Task: estimate the HSE06 result for the (11-20) surface of PbSnSe2 [R-3m] (17.3 Å film).
Answer: calculated direct gap Eg,dir 0.992 eV

Q: What does LDA give for the fcc Ni (001) surface (6.9 Å film)?
A: The N(E) within ~0.2 eV of EF is 1.791 states/eV per atom, the spin polarization ratio near the Fermi energy is -83.12 % and the largest local spin magnetic moment μ_spin is 0.719 μ_B.

Q: What does r2SCAN give for the intermetallic Ni3Sn (100) surface [Pmmn, #59] (8.4 Å film)?
A: The γ_surf is 1.57 J m-2.

Q: What does PBE give for a (100)-oriented slab of WMoGe2Si2 (about 8 Å thick (on the ordered crystal's own axes), with Hf for the outermost Ge)?
A: The N(E) within ~0.2 eV of EF is 0.678 states/eV per atom.

Q: What does PBE+D3(BJ) give for the ordered In0.5Al0.5N (100) surface [Pna21, #33] (14.4 Å film)?
A: The conduction band minimum below the vacuum level is 4.31 eV.

Q: What does PET-OMat-S+D3(BJ) (machine-learned potential) give for ordered InSe0.5S0.5 [Pmn21, #31] (remark: doubtful: it relaxed to a cell whose proportions differ from the given one's by over 8%)?
A: The incompressibility is 32 GPa.

Task: estimate the PBEsol result for the intermetallic SrCa5 (100) surface [C2/m, #12] (13.0 Å film).
Answer: E_vac − EF 1.56 eV

Q: What does r2SCAN+rVV10 give for the (110) surface of Heusler MnNi2Sb [Fm-3m] (8.4 Å film) (remark: doubtful: it includes the strain energy of another functional's geometry)?
A: The γ_surf is 1.23 J m-2.

Task: estimate the PBEsol result for the B20 RhSn (001) surface (5.1 Å film).
Answer: mean nearest-neighbour distance 2.629 Å, extent of the slab's atomic coordinates along the surface normal 3.439 Å and minimum nearest-neighbour distance 2.591 Å

Q: What does PBEsol give for the (11-20) surface of Zn3SSeTe [P3m1] (8.1 Å film)?
A: The conduction band minimum below the vacuum level is 3.66 eV.

Task: estimate the MS2 result for SnSi2GeO8 [P2, #3] (remark: doubtful: it includes the strain energy of another functional's geometry).
Answer: mixing enthalpy with respect to P2 SnGe3O8 and P2 SnSi3O8 11.07 meV atom⁻¹

Task: estimate the PBE result for a (001)-oriented surface of tin germanide SnGe5 [C2/m, #12] (10.7 Å film, hydrogen-capped).
Answer: conduction band minimum below the vacuum level 4.09 eV

Q: What does PBE give for intermetallic CoPdNi [I4mm, #107]?
A: The volume per atom is 12.5 Å³/atom.

Q: What does PBE+D3(BJ) give for La substituting for Zr (LaZr) in hafnium zirconium tin sulfide HfZrSnS6 [P3m1, #156] (1 in 4)?
A: The lattice parameter a is 3.691 Å, the c-axis lattice parameter is 16.96 Å, the average nearest-neighbor distance at the 6-coordinate dopant site is 2.764 Å and the relative change in volume per atom is 1.234 %.

Q: What does revPBE give for a (111)-oriented surface of iron germanide Fe3Ge [Pm-3m, #221] (8.3 Å film)?
A: The magnetic moment per atom is 1.67 Bohr magnetons per atom.

When SnO2 (P42/mnm) is measured, the formation enthalpy is -577.6 kJ/mol (298 K).
Q: What does PBE give for pyrite-type SnO2 [Pa-3] (remark: doubtful: it includes the strain energy of another functional's geometry)?
A: The enthalpy of formation is -1.33 eV atom⁻¹.

Q: What does r2SCAN+rVV10 give for InAlAsBi [Cm, #8]?
A: The incompressibility is 52 GPa.

Experimentally, undoped CdO (Fm-3m) has an optical gap of 2.3 eV.
Task: estimate the PBEsol result for Y substituting for Cd in CdO [F-43m] (25% Y).
Answer: calculated widest band gap in the vicinity of the Fermi level 0.827 eV and calculated occupied-unoccupied gap 0.000 eV

Q: What does PBE+D3(BJ) give for HfPt2Se6 [C2/m]?
A: The volume per atom is 21.9 Å³/atom.

Task: estimate the PBE result for a neutral As antisite on the Sb site (AsSb) in In2GaSbAs2 [P3m1, #156] (24-atom cell, from the pure elements) (remark: doubtful).
Answer: formation energy E_f -0.17 eV

Task: estimate the LDA result for Zr2SnGeO8 [I-42m, #121].
Answer: reciprocal of the direction-averaged inverse hole effective mass 1.934 m_0

Q: What does LDA give for a neutral In antisite on the Al site (InAl) (site 2 of 2) in indium gallium aluminum arsenide InGaAlAs3 [Cm, #8] (36-atom cell, from the pure elements)?
A: The formation energy E_f is 0.64 eV.

Q: What does PBE+D3(BJ) give for a sheet of WSTe [R3m] (1 layer) (remark: doubtful)?
A: The conduction band minimum below the vacuum level is 4.40 eV.

Task: estimate the LDA result for a (110)-oriented slab of indium arsenide InAs (about 11 Å thick, with Sb for the outermost As).
Answer: calculated direct gap Eg,dir 0.305 eV

Task: estimate the r2SCAN+D4 result for a neutral O vacancy (next to 1 Cu and 1 La) in SrLaCuO4 [I4mm] (35-atom cell, from the pure elements) (remark: doubtful: it includes the strain energy of another functional's geometry).
Answer: formation energy E_f 2.74 eV

Task: estimate the PBE result for a two-dimensional crystal of HfTiS2Se2 [Cm, #8] (1 layer) (remark: doubtful: so small a gap may close between the k-points).
Answer: calculated energy band gap 0.03 eV

Q: What does HSE06 give for a (100)-oriented surface of tantalum arsenide TaAs [I41md, #109] (5.2 Å film) (remark: doubtful: the step to a band edge, which was taken from another method's bands, may not hold here)?
A: The E_vac − EF is 4.70 eV.

Task: estimate the PBEsol result for the B1 LiCl (001) surface (12.7 Å film).
Answer: mean nearest-neighbour distance 2.498 Å and extent of the slab's atomic coordinates along the surface normal 10.29 Å

Experimentally, PbI2 (P63mc) has a volume of 41.84 Å³/atom (diffraction).
Task: estimate the r2SCAN+rVV10 result for 4H-PbI2 [P63mc].
Answer: volume per atom 42.4 Å³/atom

Q: What does PBE give for a (111)-oriented surface of strontium hydride SrH2 [Fm-3m, #225] (10.2 Å film)?
A: The extent of the slab's atomic coordinates along the surface normal is 8.378 Å and the minimum nearest-neighbour distance is 2.504 Å.

Task: estimate the r2SCAN result for a (11-20)-oriented surface of titanium tantalum niobium carbide TiTaNbC3 [P3m1, #156] (7.7 Å film).
Answer: E_vac − EF 3.83 eV

Q: What does HSEsol give for a (010)-oriented surface of magnesium cadmium zinc oxide MgCdZn2O4 [Amm2, #38] (8.0 Å film)?
A: The calculated energy band gap is 0.65 eV.